formula, symmetry, system, theory, result, experimental value
CdI2-type silicon(IV) sulfide, -, -, M06-2X, computed E_g (direct) 5.151 eV, -
Co₂Gd₂Mg₃, C2/m, -, PBEsol, mass per unit volume 5.914 g/cm³; mean nearest-neighbor separation 2.617 angstrom; lattice constant a 9.969 angstrom; cell length b 4.140 angstrom; unit-cell edge length c 6.952 angstrom; conventional unit cell angle β 98.58 deg, -
Ni3C, P6322, -, HSE06, average volume per atom 9.5 Å^3/atom, -
MnSe₂ (manganese diselenide), R3̄m, on the lattice of MnS2, LDA, net magnetic moment μ 0.79 Bohr magnetons per atom, "MnSe2 (P-3m1): saturation moment per atom 1.3 μB (monolayer, film, approximate, MBE-grown on GaSe-seeded GaAs)"
PtPdSe₂O₆, P1̄, -3% uniaxial strain along [001], rev-vdW-DF2, computed E_g (direct) 1.040 eV, -
LiAgAl2Sn2Se8, Imm2, +1% uniaxial strain along [001], PBEsol, absorption edge at α = 10 μm⁻¹ 2.122 eV; R at 589 nm 29.49 %; real part of the complex refractive index at 589 nm 3.305; k at 589 nm 0.463; real part of the complex refractive index at 193 nm 1.606; k at 193 nm 2.122, -
Tl₃AgAu₂Ca₃, P6̄2m, -, MACE-MPA-0 (machine-learned potential), average volume per atom 25.5 Å^3/atom, -
CdBr₂ (cadmium(II) bromide), -, "atomically thin sheet, +2% uniaxial strain in its plane, at right angles to a shortest lattice vector", r2SCAN, mean nearest-neighbor separation 2.791 angstrom; vertical height h between the lowest and highest atoms 3.110 angstrom; minimum first-shell coordination distance d_min of Cd 2.791 angstrom; d_max from Cd to its first coordination shell 2.827 angstrom; in-plane transverse strain -0.636 %, -
Ta2Ir, I4/mmm, +2% uniaxial strain along [001], HSE06, density of states within about 0.2 eV of the Fermi energy 0.748 states/eV per atom; average electron speed at the Fermi level 4.881 10⁵ m/s, -
Heusler Fe₂MnSi, -, -1% biaxial strain in the (001) plane, CHGNet 0.3.0 (machine-learned potential), average volume per atom 10.9 Å^3/atom, unstrained Fe2MnSi (Fm-3m): volume 10.92 Å³/atom (diffraction)
ordered Mo₀.₅W₀.₅O₃, P4mm, -3% biaxial strain in the (001) plane, PET-MAD-S 1.6 (machine-learned potential), strain energy 27.78 meV/atom; mean biaxial stress (tension positive) -10.14 GPa, -
AuPdSc₂, P4/mmm, -, PBEsol, average volume per atom 18.1 Å^3/atom, -